Q: What does r²SCAN give for MnScTi₂O₆ (R3)?
A: The volume is 10.8 Å³ per atom.

Task: estimate the r2SCAN+rVV10 result for the (110) surface of Lu2HfSnS6 (Fdd2).
Answer: surface energy 0.62 J/m²

Task: estimate the r²SCAN result for TiRu4Al5 (Cmmm).
Answer: volume 13.8 Å³ per atom

Task: estimate the HSE06 result for AgCuSiSe₃ (Cc).
Answer: calculated least direct gap 1.35 eV and calculated band gap with spin-orbit coupling 1.32 eV

Task: estimate the the study of a defect in HSE06 (with r2SCAN's lattice and size correction) result for a H interstitial defect (Hᵢ) in KMg₂BiTe (Pnma).
Answer: defect's donor level by HSE06, below the conduction-band bottom 0.86 eV, defect's acceptor level by HSE06, above the valence-band top 0.42 eV, defect's deepest level by HSE06, from the nearer band edge 0.42 eV and formation energy of interstitial H⁺ at the valence-band top, from H2 gas, by HSE06 1.13 eV

Q: What does r2SCAN+U+rVV10 give for CuReO4 (Pbcn)?
A: The formation energy is -1.47 eV per atom.

Task: estimate the r2SCAN+rVV10 result for ScOF (C2/m).
Answer: volume 14.2 Å³ per atom
In experiments on ScOF (P21/c), the volume is 11.46 Å³/atom (diffraction).

Task: estimate the r2SCAN+U result for CaMn₃Si₂O₈ (Pmn2₁).
Answer: net magnetic moment 0.00 μB per atom

Q: What does r²SCAN give for Li₂Ni₂₃O₂₄ (P2/m)?
A: The volume is 8.9 Å³ per atom.

Q: What does r2SCAN+rVV10 give for Be8BPO6N4 (P21)?
A: The net magnetic moment is 0.00 μB per atom.

Q: What does r2SCAN+rVV10 give for CoTaTe₂ (P2₁/c)?
A: The largest atomic moment is 1.05 μB, the magnetisation is 0.00 T, the size of the spin polarisation at Fermi level is 0.00 % and the lead of parallel spins over the best other order is -21 meV per magnetic atom.

Task: estimate the r²SCAN result for quaternary Heusler MnCoNiGa.
Answer: net magnetic moment 1.26 μB per atom
Experiment gives it a saturation moment per atom of 1.117 μB (5 K, SQUID magnetometry).

Task: estimate the HSE06 result for ecandrewsite (ZnTiO₃).
Answer: calculated band gap 4.77 eV
As measured, it has a band gap of 3.1 eV.

Task: estimate the r²SCAN result for CaLa₇Bi₇TeO₃₂ (P1).
Answer: formation energy -2.12 eV per atom

Q: What does r²SCAN give for TiVN(001) surface (I-4m2)?
A: The surface energy is 1.96 J/m².

Task: estimate the r2SCAN+rVV10 result for LiZn8InSe7S3 (P2/m).
Answer: shear modulus 24 GPa and Young's modulus 62 GPa

Task: estimate the r²SCAN result for the (100) surface of NiCu2Be2 (P4/mbm) (no spin).
Answer: work function 4.67 eV

Q: What does r²SCAN give for the (100) surface of KThPt4 (F-43m)?
A: The work function is 2.53 eV.

Q: What does r²SCAN give for Hf₄ZrN₄(001) surface (I4/m)?
A: The work function is 2.58 eV.

Task: estimate the r2SCAN+rVV10 result for In₂AsTe (P-3m1).
Answer: net magnetic moment 0.00 μB per atom

Q: What does r2SCAN, without spin-orbit coupling, over all directions give for Ag₁₆Cd₇PdSi₈Se₂₄S₈ (Cm)?
A: The mean electron effective mass is 0.73 electron masses.

Q: What does r²SCAN give for BaGeP₂ (P4₁2₁2)?
A: The formation energy is -0.74 eV per atom.

Task: estimate the r²SCAN result for TaNiB₂ (Cmcm).
Answer: shear modulus 207 GPa and Young's modulus 507 GPa

Task: estimate the r²SCAN result for EuCo5P3 (Cmcm).
Answer: formation energy -0.66 eV per atom

Task: estimate the r²SCAN result for face-centered cubic La(111) surface.
Answer: work function 3.23 eV
In experiments on La (P63/mmc), the work function is 3.5 eV (photoelectric measurement).

Task: estimate the r²SCAN result for fluorite-type LaH₂ (Fm-3m) (without spin polarization).
Answer: volume 15.2 Å³ per atom
Experimentally, LaH2 (Fm-3m) has a volume of 15.00 Å³/atom (diffraction).

Q: What does r²SCAN give for Hf₂Os₄AlSb (P4/mmm)?
A: The density is 16.42 g/cm³, the energy above competing phases is 64 meV/atom and the cohesive energy is 6.87 eV/atom.

Task: estimate the r²SCAN result for Ti3Fe5Ge2 (R-3m).
Answer: volume 12.0 Å³ per atom

Q: What does HSE06 give for SbF3 (Ama2)?
A: The calculated least direct gap is 6.11 eV and the calculated band gap with spin-orbit coupling is 5.61 eV.
Experiment gives it an optical gap of 4.3 eV (UV-vis-NIR absorption edge).

Q: What does r²SCAN give for FeNi₇N (P1)?
A: The volume is 10.3 Å³ per atom.

Task: estimate the r2SCAN+rVV10 result for K₅(CN₂)₂Br (I4/mmm).
Answer: bulk modulus 35 GPa

Task: estimate the r²SCAN result for Zr₈O₃N (C2/m).
Answer: volume 16.2 Å³ per atom